Calculated properties

Task: estimate the HSE06 result for PtS (P42/mmc).
Answer: calculated band gap 1.7 eV
Experiment gives PtS (P42/mmc) an optical gap of 0.8 eV (tetragonal, B17, polycrystal).

Task: estimate the HSE06 result for Cs$_{2}$Li$_{2}$ZrS$_{4}$ (No. 21).
Answer: calculated band gap 3.9 eV

Q: What does DD-r2SCANH with spin-orbit coupling give for CsLuCdTe$_{3}$ (No. 63)?
A: The calculated band gap is 2.4 eV.

Q: What does GW (G0W0@r2SCAN) give for Ba$_{2}$HfS$_{4}$ (No. 139) (start: r²SCAN)?
A: The calculated band gap is 2.1 eV.

Task: estimate the HSE06 result for Ca$_{12}$ThTi$_{11}$(BO$_{3}$)$_{24}$ (No. 2).
Answer: calculated band gap 4.8 eV

Task: estimate the HSE06 result for ordered PbTe$_{0.5}$Se$_{0.5}$ (No. 166).
Answer: calculated band gap 0.9 eV
In experiments on PbTe0.5Se0.5 (alloy, Fm-3m), the band gap is 0.3 eV (300 K, optical gap).

Q: What does HSE06 give for Ag$_{2}$P$_{2}$O$_{7}$ (No. 12)?
A: The calculated band gap is 2.1 eV.

Q: What does HSE06 give for AgHf$_{12}$Sn$_{3}$O$_{32}$ (No. 1)?
A: The calculated band gap is 1.7 eV.

Q: What does HSE06+D3 give for DyAsTe (No. 62) (remark: 4f levels left out)?
A: The calculated band gap is 0.5 eV.

Task: estimate the HSE06 result for RbMnGaF$_{6}$ (No. 62).
Answer: calculated band gap 4.7 eV

Task: estimate the HSE06 result for CaVSiO5 (C2/c).
Answer: calculated band gap 2.4 eV

Task: estimate the HSE06 result for CuCdGaS$_{3}$ (No. 8).
Answer: calculated band gap 1.5 eV

Task: estimate the HSE06 result for scandium pyrosilicate (No. 11).
Answer: calculated band gap 6.6 eV

Q: What does HSE06 give for AgZnGaS$_{3}$ (No. 8)?
A: The calculated band gap is 2.0 eV.

Task: estimate the G0W0 with spin-orbit coupling result for Zn$_{8}$MoP$_{8}$Se$_{7}$S$_{16}$ (No. 8).
Answer: calculated band gap 1.2 eV

Q: What does G0W0 with spin-orbit coupling give for SrSnO2 (Pmmn)?
A: The calculated band gap is 2.4 eV.

Q: What does r2SCANh give for Ca8Ta11AsO38 (P2)?
A: The calculated band gap is 4.3 eV.

Q: What does HSE06 give for TlPbCuAs2S5 (P-1)?
A: The calculated band gap is 2.0 eV.

Q: What does DD-RSH-CAM with spin-orbit coupling give for Li$_{2}$BaSnS$_{4}$ (No. 121)?
A: The calculated band gap is 4.5 eV.
Experiment gives it a band gap of 3.07 eV (tetragonal).

Q: What does an optimally tuned hybrid with spin-orbit coupling give for bismuth orthoniobate (No. 52)?
A: The calculated band gap is 4.5 eV.
Experiment gives it a band gap of 3.08 eV (powder, diffuse reflectance).

Q: What does HSE06 give for cubic calcium metatantalate?
A: The calculated band gap is 4.0 eV.
In experiments on CaTa2O6 (phase not stated), the band gap is 4.0 eV.

Q: What does r2SCANh give for AgCuHgSnSe$_{4}$ (No. 82)?
A: The calculated band gap is 0.3 eV.

Task: estimate the HSE06 result for Mg3In2Se6 (R3).
Answer: calculated band gap 2.0 eV

Q: What does G0W0 with spin-orbit coupling give for MgSbF$_{5}$ (No. 14)?
A: The calculated band gap is 7.6 eV.

Q: What does HSE06+D3 give for Ba$_{3}$Ga$_{4}$O$_{9}$ (No. 2)?
A: The calculated band gap is 4.8 eV.

Task: estimate the HSE06 result for Ba$_{5}$P$_{2}$O$_{2}$ (No. 46).
Answer: calculated band gap 1.8 eV

Task: estimate the HSE06 result for ordered HgTe$_{0.75}$Se$_{0.25}$ (No. 31).
Answer: calculated band gap 0.0 eV

Task: estimate the DD-RSH-CAM result for Ca$_{2}$BeN$_{2}$ (No. 14).
Answer: calculated band gap 3.4 eV

Q: What does evGW0 give for zircon-type tantalum orthoborate?
A: The calculated band gap is 5.9 eV.

Task: estimate the GW (G0W0@r2SCAN) result for chalcopyrite ZnGeSb$_{2}$ (start: r²SCAN).
Answer: calculated band gap 0.7 eV

Task: estimate the PBE0 result for Ba$_{17}$Ca$_{9}$CrO$_{27}$ (No. 8).
Answer: calculated band gap 3.3 eV

Q: What does r2SCAN give for KNb$_{3}$S$_{6}$ (No. 187)?
A: The calculated band gap is 0.0 eV.